Simulation summary

| compound | symmetry | case | theory | remark | volume [Å³/atom] | measured |
|---|---|---|---|---|---|---|
| MgRh4Al3 intermetallic | I4/mmm, tetragonal | - | DFT-r2SCAN | - | 13.5 | - |
| VPd2Au | R-3m | - | HISS | - | 15.0 | - |
| Cu4 Ge1 Se8 Sn1 Zn2 | C2, monoclinic | at 1.5 GPa | DFT-r2SCAN | - | 22.0 | - |
| Ga1 S1 Se1 Tl1 | P6_3mc, hexagonal | - | HSE06+D3 | - | 26.2 | - |
| gray arsenic | - | biaxially strained by -1.2% in the (0001) plane | PBEsol+D3(BJ) | doubtful: it relaxed to a cell whose proportions differ from the given one's by over 8% | 19.6 | unstrained As (R-3m): volume 21.33 Å³/atom (78 K, diffraction) |
| ZnLuAlTe4 (zinc lutetium aluminum telluride) | I-4, tetragonal | - | DFT-HSE06 | - | 35.3 | - |
| BaNi3Si (barium nickel silicide) | P4/nmm, tetragonal | - | DFT-PBEsol | - | 16.5 | - |
| ordered Si0.5Sn0.5 | P6_3mc, hexagonal | biaxially strained by +3% in the (0001) plane | PET-OMAD-S (machine-learned potential) | - | 28.1 | - |